DFT results

[LDA+SOC] Li3NiO2 in P42/mnm, #136: calculated band gap = 0.00 eV
[WC] Ba2BiNbO6 in C2/m: calculated band gap = 2.02 eV [observed: Ba2BiNbO6 (double perovskite, R-3): band gap = 2.8 eV (film, 300 K, UV-vis-NIR absorption)]
[HSE] Ru2NiSnSi2 in P4/mmm, on the lattice of Ru2NiGeSi2: calculated band gap = 0.00 eV
[GGA-PBEsol] BaFeRhO6 in P312, #149, at a pressure of 1.5 GPa (remark: doubtful): calculated band gap = 0.00 eV
[LDA (VWN)] NaSbSe2 in R-3m: calculated band gap = 0.56 eV [observed: NaSbSe2 (Fm-3m): band gap = 1.3 eV (298 K, approximate)]
[r2SCAN+D3(BJ)] ScBiH2ClI3 in P3m1, #156: calculated band gap = 0.92 eV
[HSE] Zr3RuZn2 in P4/mmm, #123: calculated band gap = 0.00 eV
[HSEsol] In4Al2NAs5 in P3m1, #156: calculated band gap = 0.00 eV
[HSE] Ta2TiSi2C5 in P3m1, #156, P3m1 site ordering, fraction of unlike pairs = 30%: calculated band gap = 0.00 eV
[GLLB-SC] HfTi2S6 in C2/m, #12: calculated band gap = 0.83 eV
[PBEsol+DMFT] PtCuF4 in Immm, +3% uniaxial strain along [100], other dimensions held: calculated band gap = 0.00 eV
[PBEsol+D3(BJ)-ATM] Sc3Pd2GaSn3 in P-6, #174: calculated band gap = 0.00 eV
[r²SCAN] Pd4AuCuSn2 in Pmmm, #47, (001) biaxial strain, ε∥ = -4.5%, ε⊥ = 0: calculated band gap = 0.00 eV
[HSE] PbHgSTe in R3m, #160, at a pressure of 0.5 GPa: calculated band gap = 0.00 eV
[GGA-PBEsol] Ca3Fe2O4Cl2 in I4/mmm, #139: calculated band gap = 0.00 eV
[HSE] RbUO3Cl in P21/m, +1% uniaxial strain along [100]: calculated band gap = 3.83 eV